DFT results

PBEsol predicts that hexagonal Ag1 I1 O3 (P6_3) has a density of 5.804 g/cm³, a mean distance to the nearest neighbour of 1.962 Å, a lattice constant a of 5.829 Å, a lattice constant c of 5.498 Å and a mean distance from the Ag site to its 6 nearest neighbours of 2.452 Å. In the lab, Ag1 I1 O3 (orthorhombic, Pca21) shows a density of 5.89 g/cm³.
PET-MAD-S 1.6 (machine-learned potential) predicts that trigonal In5 N6 Sc1 (P31m) has an elastic constant C44 of 49.41 GPa, a Poisson's ratio (Hill average) of 0.328, a longitudinal speed of sound in a polycrystal of 5.713 km/s, a transverse speed of sound in a polycrystal of 2.893 km/s and an elastic Debye temperature of 387.9 K.
PBE+D3 gives a freestanding sheet of Ga1 In1 Se2 (remark: doubtful) an ionization potential of 6.01 eV.
PBEsol predicts that orthorhombic Hf1 O8 Zr3 (C222) (+3% biaxial strain in the (100) plane) (remark: doubtful) has a hole mass (harmonic mean over directions) of 2.000 m_e.
PBEsol predicts that chalcopyrite CuBS2 (+1.2% biaxial strain in the (001) plane) has a lattice constant a of 5.005 Å, a lattice constant c of 8.893 Å, a density of 4.128 g/cm³, a mean distance to the nearest neighbour of 2.022 Å, a shortest distance from S to its first shell of neighbours of 1.943 Å and a longest distance from S to its first shell of neighbours of 1.943 Å. Experiment gives unstrained CuBS2 (I-42d) a = 5.044, c = 8.947 Å (powder X-ray diffraction).
r2SCAN+rVV10 predicts that monoclinic Mo4 S3 Te5 (Cm) has a calculated band gap of 0.62 eV.
PBEsol predicts that cubic Ag1 O3 W1 (Pm-3m) has a density of 9.545 g/cm³, a mean distance to the nearest neighbour of 2.109 Å, a lattice constant a of 3.895 Å and a mean distance from the Ag site to its 12 nearest neighbours of 2.754 Å.
PBEsol predicts that MgZnIn4O8 (F-43m) has a formation energy of -1.78 eV/atom.
PBEsol gives KLaHfScO6 (F-43m) a density of 6.067 g/cm³, a mean distance to the nearest neighbour of 2.207 Å, a lattice constant a of 8.166 Å and a mean distance from the Sc site to its 6 nearest neighbours of 2.048 Å.
SevenNet-0 (machine-learned potential) predicts that Cu3Au-type TiPt3 has a formation energy of -0.87 eV/atom.
PET-OMat-S (machine-learned potential) gives monoclinic Pb6 S5 Se1 (C2/m) (at 4 GPa) a volume of 25.7 Å³/atom.
PET-OMat-S (machine-learned potential) gives Ti3Si3N8 (P-6) a bulk modulus of 180 GPa.